We ran PBEsol on orthorhombic ordered SnS₀.₂Te₀.₈ (Imm2) (pressurized to 2 GPa) and found that its lattice constant a is 4.315 Å, its lattice parameter b is 30.48 Å, its c-axis length is 4.377 Å, its calculated density is 6.553 g cm⁻³, its average nearest-neighbor distance is 2.950 Å and its shortest S–neighbor distance in the first coordination shell is 2.788 Å.
In the lab, C7H5N (Pc) shows a = 3.829, b = 6.033, c = 12.139 Å (single crystal, 135 K, single-crystal X-ray diffraction, on the paper's own axes). When monoclinic C₇H₅N (Pc) is calculated with HSE06+D3, the lattice constant a is 3.879 Å, the lattice parameter b is 5.917 Å, the c-axis length is 12.07 Å, the calculated density is 1.245 g cm⁻³, the average nearest-neighbor distance is 1.135 Å and the lattice angle β of the conventional cell is 96.88 degrees.
When monoclinic Fe₂Pd₈Ni (C2/m) is calculated with r2SCAN, the lattice constant a is 13.66 Å, the lattice parameter b is 3.929 Å, the c-axis length is 6.105 Å, the calculated density is 10.81 g cm⁻³, the average nearest-neighbor distance is 2.621 Å and the lattice angle β of the conventional cell is 106.8 degrees.
When monoclinic C₄H₁₀N₂S₄ (P2₁/c) (pressurized to 2 GPa) is calculated with r2SCAN+D3(BJ), the lattice constant a is 3.797 Å, the lattice parameter b is 9.329 Å, the c-axis length is 12.43 Å, the calculated density is 1.624 g cm⁻³, the average nearest-neighbor distance is 1.217 Å and the shortest H–neighbor distance in the first coordination shell is 1.021 Å.
We ran PBEsol on monoclinic MnFe₂Ni₈ (C2/m) (uniaxial strain ε = +1.2% along [100]) and found that its lattice constant a is 12.74 Å, its lattice parameter b is 3.479 Å, its c-axis length is 5.538 Å, its calculated density is 8.924 g cm⁻³, its average nearest-neighbor distance is 2.449 Å and its shortest Fe–neighbor distance in the first coordination shell is 2.438 Å.
When monoclinic ZrTa₃Pt₂Ge₄ (Cm) (uniaxial strain ε = -0.5% along [001]) is calculated with r2SCAN, the lattice constant a is 10.56 Å, the lattice parameter b is 3.714 Å, the c-axis length is 9.681 Å, the calculated density is 12.98 g cm⁻³, the average nearest-neighbor distance is 2.550 Å and the shortest Ge–neighbor distance in the first coordination shell is 2.394 Å.
We ran r2SCAN+rVV10 on orthorhombic ordered GeSe₀.₂₅Te₀.₇₅ (Pmc2₁) (biaxially strained by +1.5% in the (001) plane) and found that its lattice constant a is 8.374 Å, its lattice parameter b is 4.312 Å, its c-axis length is 12.02 Å, its calculated density is 5.758 g cm⁻³, its average nearest-neighbor distance is 2.696 Å and its shortest Se–neighbor distance in the first coordination shell is 2.558 Å.
We ran r2SCAN on Hf4N3 (C2/m) and found that its lattice constant a is 10.66 Å, its lattice parameter b is 3.203 Å, its c-axis length is 5.517 Å, its calculated density is 13.58 g cm⁻³, its average nearest-neighbor distance is 2.220 Å and its lattice angle β of the conventional cell is 100.9 degrees.